Calculated properties

Pd2Au3In8 [Cmmm] | LDA | volume per atom: 20.9 Å³ per atom
Nb3Bi [Pm-3n] | r2SCAN | volume per atom: 19.2 Å³ per atom
double perovskite Ca2NiWO6 | r2SCAN+rVV10 | volume per atom: 11.3 Å³ per atom; vs measured: volume 11.50 Å³/atom (diffraction)
Ti4CO5 [C2/m] | LDA | volume per atom: 10.3 Å³ per atom
Zr6Ga2P [P-62m] | N12 | volume per atom: 19.4 Å³ per atom
Mg2HgSe3 [Cc] | MACE-MPA-0+D3(BJ) (machine-learned potential) | volume per atom: 27.2 Å³ per atom
BaCa2Sn [Cmcm] | PET-OMAD-S (machine-learned potential) | volume per atom: 38.1 Å³ per atom
Pt8Al [I4/mmm] | r2SCAN | volume per atom: 15.0 Å³ per atom
Mg3YCu3 [P63/m] | r2SCAN+SOC | volume per atom: 18.5 Å³ per atom
Ba3Hf3As5P [Cm] | PBEsol | volume per atom: 25.2 Å³ per atom
YRhSb [F-43m] | r2SCAN | volume per atom: 23.1 Å³ per atom
InGaSb2 [Pmn21] | r2SCAN | volume per atom: 31.9 Å³ per atom